Calculated properties

* Hg6 S5 Se1 (C2/m, monoclinic): PBE crystal density 8.992 g/cm3, ⟨dNN⟩ 2.728 angstrom, cell length a 12.51 angstrom, lattice parameter b 5.680 angstrom, c-axis lattice parameter 7.909 angstrom, β angle of the conventional unit cell 108.5 degrees
* B1 hafnium mononitride: SCAN cell volume per atom 11.4 A^3/atom; vs lab value: volume = 11.53 Å³/atom (diffraction)
* Ca3 Ru2 S7 (C2/m, monoclinic), at 1 GPa: r2SCAN average DOS within approximately ±0.4 eV of the Fermi level 0.417 states/eV per atom
* InGaAs2 (P3m1), -1% biaxial strain in the (0001) plane: PBE cell length a 4.168 angstrom, c-axis lattice parameter 6.985 angstrom, crystal density 5.283 g/cm3, ⟨dNN⟩ 2.533 angstrom, shortest As nearest-neighbour distance 2.493 angstrom, longest center-to-vertex distance in the As coordination polyhedron 2.678 angstrom
* GaSe, sheet: PBE electron affinity (EA) 4.00 eV
* SiO2 (Cmcm), +1% biaxial strain in the (100) plane: r2SCAN longest center-to-vertex distance in the O coordination polyhedron 1.614 angstrom, εzz (z normal to the (100) plane) -3.658 %
* Ga3AlAs4 (Amm2), -1.5% uniaxial strain along [001]: GFN1-xTB (tight binding) cell volume per atom 23.3 A^3/atom
* K2S3 (potassium trisulfide) (Cmc2_1, orthorhombic): PBE+D3 directionally averaged hole effective mass (harmonic mean) 2.704 m_0
* GeSi3 (Cm), -1.5% uniaxial strain along [100]: HSE06@PBE theoretical direct band gap 1.194 eV
* Cd8SSeTe6 (Pmm2), +1% biaxial strain in the (100) plane: PET-OMAD-S (machine-learned potential) cell volume per atom 32.4 A^3/atom
* Lu1 Mg1 O4 Sc1 (I4mm, tetragonal): PBEsol (remark: without LO-TO splitting) highest Γ-point phonon frequency 901 cm-1
* AsI3 (arsenic(III) iodide) (R-3, rhombohedral), +1.6% uniaxial strain along [1-100]: r2SCAN+D3(BJ) cell volume per atom 39.1 A^3/atom; vs lab value: unstrained AsI3 (R-3): volume = 40.19 Å³/atom (diffraction)